Calculated properties

crystal  space group  system  method  enthalpy of formation [eV per atom]  measured
ZnBeTe2  I-42d  -  HSEsol  -0.53  -
spinel Fe₂GeO₄  -  -  r2SCAN+rVV10  -1.59  -
Dy2 K1 Ni1 O5  Pnma  -  r2SCAN+U  -2.76  -
LiGdPdPb6  R3m  -  r²SCAN  -0.16  -
Bi2 La5 Pb1  Ama2  -  r²SCAN  -0.92  -
Be1 Ni1 Zr1  Pnma  -  r²SCAN  -0.39  -
As2 Mn1 Sr1 Zn1  P-3m1  -  r2SCAN+rVV10  -0.86  -
B6 Cr2 Zr1  P6/mmm  without spin polarization  r²SCAN  -0.46  -
ThOF2  P63/mmc  -  HSE  -4.17  ThOF2 (phase not stated): formation enthalpy -1663.8 kJ/mol, or -4.311 eV/atom (298 K)
F6 Hg1 Pd1  R-3m  -  DFT-LDA  -1.47  -
Br1 N1 Nb1  Pmmn  -  r²SCAN  -1.16  -
RbInGe2Te6  P1  -  r2SCAN+rVV10  -0.38  -
Cl1 In1  Cmcm  -  r2SCAN+rVV10  -1.00  Cl1 In1 (P213): formation enthalpy -186.2 kJ/mol (298.15 K)
IrGa3  Pnma  -  r²SCAN  -0.40  IrGa3 (P42/mnm): formation enthalpy -165 kJ/mol (298 K, direct synthesis calorimetry)
Mg1 Mo1 O4  P6₄22  -  GGA-PBE  -2.31  Mg1 Mo1 O4 (C2/m): formation enthalpy -1400.8 kJ/mol (298 K)
ZnGe5As2  I-42d  no spin  r2SCAN+rVV10  -0.10  -
F6 Fe1 Ge1  P-1  -  r2SCAN+U  -2.65  -
Cu1 O4 Tl2  Cmce  -  r²SCAN  -0.68  -
chalcopyrite MgSiP2  I-42d  -  r2SCANh  -0.54  -
Cs4 Pd1 Sn4  P4₂/n  -  r²SCAN  -0.39  -
Ni1 Pd1  R-3m  -  r²SCAN  0.08  -
K1 O4 Ru1 Sr1  P4/nmm  -  r²SCAN  -1.94  -
Hf2 N3 Na1  Immm  -  r²SCAN  -1.62  -
PbF2  P4/nmm  -  r²SCAN  -2.53  PbF2 (orthorhombic, Pnma): formation enthalpy -664 kJ/mol
ordered K₀.₂Li₀.₈Br  Cmc2₁  -  r2SCAN+rVV10  -1.74  -
Ca1 Os2 P2  I4/mmm  -  r2SCAN+rVV10  -0.73  -
Cu1 F6 K2 Mn1  Fmmm  -  r2SCAN+U  -2.72  -
Al4 Mo2 Sc1  I4/mmm  -  r²SCAN  -0.40  -
ordered K₁.₅Na₀.₅PtAs₂  Pmmn  -  r2SCAN+rVV10  -0.59  -
Ag1 Bi1 Te2  R-3m  -  r²SCAN  -0.18  -
B1 Bi1 Ca3 O3  P6₃/mmc  -  GGA-PBE  -2.31  -
Ga1 Re2 V1  P4/mmm  without spin polarization  r²SCAN  -0.09  -